First-principles data

Sr2CoZnO2Se2 (P3m1) by PBEsol (remark: not the ground state) -> magnetization M 0.37 μB per atom
MoFe2ScN (P4/mmm) by PBEsol -> magnetization M 0.00 μB per atom
1T-vanadium diselenide by BEEF-vdW (remark: doubtful: it relaxed to a cell whose proportions differ from the given one's by over 8%) -> magnetization M 0.26 μB per atom
quaternary Heusler MnCoNiSn, +0.5% isotropic strain within the (001) plane by HISS -> magnetization M 1.53 μB per atom; vs experimental value: unstrained MnCoNiSn (F-43m): saturation moment per atom = 1.2 μB (5 K, magnetisation isotherm to 50 kOe)
Co2PdPtNi8 (C2/m) by PBEsol+SOC -> magnetization M 0.79 μB per atom
CoZn3 (I4/mmm), at the lattice parameters of CoPt3 by r²SCAN -> magnetization M 0.37 μB per atom
Rb2V2Br5Cl (Amm2) by BLYP+U (remark: not the ground state) -> magnetization M 0.60 μB per atom
TiAuCl6 (P-1) by r²SCAN+D3(BJ) -> magnetization M 0.12 μB per atom
YTiS (P4/nmm) by rSCAN -> magnetization M 0.28 μB per atom
TbAgTe2 (P-421m), 1 GPa by PBEsol -> magnetization M 0.00 μB per atom
L12 Ni3Pd (Pm-3m) by r²SCAN+SOC -> magnetization M 0.67 μB per atom; vs experimental value: Ni0.75Pd0.25 (alloy, Fm-3m): saturation moment per atom = 0.59 μB
ilmenite-type nickel titanate, uniaxial strain ∥ [0001]: -1.5% by PBEsol (remark: not the ground state) -> magnetization M 0.40 μB per atom; vs experimental value: unstrained NiTiO3 (R-3): saturation moment per atom = 0.446 μB (in a saturating field, 1.5 K, pulsed-field magnetisation)
TaFeRh2 (P4/mmm) by HISS (remark: doubtful: it relaxed to a cell whose proportions differ from the given one's by over 8%) -> magnetization M 0.73 μB per atom
L10 PtMn by HSEsol -> magnetization M 0.00 μB per atom
Sr2Fe2OS2Br2 (I4/mmm) by HSE06 -> magnetization M 0.89 μB per atom
PbVO2H (P4/mmm) by r²SCAN+SOC (remark: not the ground state) -> magnetization M 0.39 μB per atom
MnFe2Co3 (P4/mmm), +2.4% biaxial strain parallel to (110), zero out-of-plane strain by r²SCAN -> magnetization M 2.34 μB per atom
CaNiC (P42/mmc), at the lattice parameters of CaNiN by SOGGA -> magnetization M 0.00 μB per atom
VTe2 (P-6m2) by rev-vdW-DF2+U+SOC -> magnetization M 0.34 μB per atom
TlMnF6 (R-3) by PBEsol -> magnetization M 0.38 μB per atom
Fe2Co3Ge (P-3m1), uniaxial strain ∥ [0001]: -2% by LDA -> magnetization M 1.69 μB per atom
TbCuP2 (I-4m2) by PBEsol -> magnetization M 1.44 μB per atom
VSnS2Se2 (P-3m1), +1% isotropic strain within the (0001) plane by HSE06+D3(BJ) -> magnetization M 0.17 μB per atom
NiGa2O4 (P-3m1) by vdW-DF2 -> magnetization M 0.28 μB per atom